DFT results

According to r²SCAN, the (001) surface of CoSbSe [Pbca] has a r2SCAN energy change on adsorption of H₂ without dissociation of -0.47 eV. At the r2SCAN, from the elastic constants level, Sr16AcBi7Sc7PaO48 [P-1] shows a longitudinal sound velocity vl (polycrystalline average) of 5.95 km/s, a shear-wave speed in the polycrystal of 3.30 km/s and a Debye temperature θD calculated from elastic constants of 452 K. At the r²SCAN level, Ba₂C₃ [C2/m, No. 12] shows a volume per atom of 21 Å³ per atom. According to r²SCAN, ZrNi₄Si₂ [P4₂/mnm, No. 136] has a volume per atom of 12 Å³ per atom. At the r2SCAN+rVV10 level, Cs₂PbSe₂ [P2₁/c, No. 14] shows a formation energy per atom of -1.1 eV atom⁻¹. According to r²SCAN, Ba₄CaO₄ [I4/m, No. 87] has a shear modulus of elasticity of 29 GPa and a Young's modulus E of 70 GPa. At the the study of a defect (r2SCAN+rVV10, along one configuration coordinate) level, Ni on Cu's site in CuMg3AlTe5 [C222] shows a Huang-Rhys factor of the defect of 5.7 and a room-temperature linewidth of the acceptor emission band of 0.23 eV. According to r2SCAN+rVV10, Sr₂YGa₂S₆F [P4̄2₁m, No. 113] has a formation energy per atom of -1.9 eV atom⁻¹. At the r2SCAN+rVV10 level, HgOS [Ama2, No. 40] shows a volume per atom of 19 Å³ per atom. According to r2SCANh, Ca₁₅Ga(BO₃)(SeO₃)₁₅ [P1, No. 1] has a ρ of 3.95 g/cm3. According to HSE06, NaAlTeS [C2/c] has a calculated direct band gap of 3.02 eV and a calculated band gap including spin-orbit coupling of 2.87 eV. At the r²SCAN level, the (011̄2) facet of CuGaAl [R3̄m, No. 166] shows a surface energy of 1.2 J/m2. According to HSE06, Ca2Nd2Mn2O9 [P21/c] has a volume per atom of 12 Å³ per atom. According to r²SCAN, W₈TcSi [P4mm, No. 99] has a ρ of 17.27 g/cm3, a formation energy ΔEcp relative to the most competing phases of 77 meV atom⁻¹, an energy of cohesion of 7.49 eV atom⁻¹ and a Fermi-level density of states of 0.41 per eV per atom. According to r²SCAN, the (101̄) facet of LaN₂ [C2/c, No. 15] has a r2SCAN energy change on adsorption of H₂ without dissociation of -0.14 eV. At the r²SCAN level, Ru₂B [P3̄m1, No. 164] shows a volume per atom of 11 Å³ per atom. According to HSE06, MgTlAs [P4/nmm] has a calculated bandgap energy of 0.3 eV. According to r²SCAN, the (210) facet of HfFeSn [F4̄3m, No. 216] has a surface energy of 1.7 J/m2. According to LDA, Ni₄B₂P [Pnma, No. 62] has a volume per atom of 9 Å³ per atom. At the rev-vdW-DF2 level, α-germanium(II) sulfide shows a calculated bandgap energy of 0.8 eV. In experiments on it, the band gap is 1.59 eV (single crystal, room-temperature absorption). At the r²SCAN level, the (101̄) facet of Cu₂Ti₃O₇ [P1̄, No. 2] (on: cation) shows a CO adsorption energy at a metal or metalloid cation site of -0.91 eV, a H₂O adsorption energy at a metal or metalloid cation site of -0.86 eV and an E_ads(CO) − E_ads(H₂O) on a metal or metalloid ion of -0.05 eV. According to r²SCAN, SrTmCuS3 [Cmcm] has a volume per atom of 21 Å³ per atom. According to r2SCAN+rVV10, CdZn₂BeTe₄ [P4̄2m, No. 111] has a ρ of 5.63 g/cm3, a formation energy ΔEcp relative to the most competing phases of 30 meV atom⁻¹ and an energy of cohesion of 2.81 eV atom⁻¹. At the r2SCAN+rVV10 level, magnesium thioindate [Imma, No. 74] shows a total magnetic moment per atom of 0.0 μ_B/atom.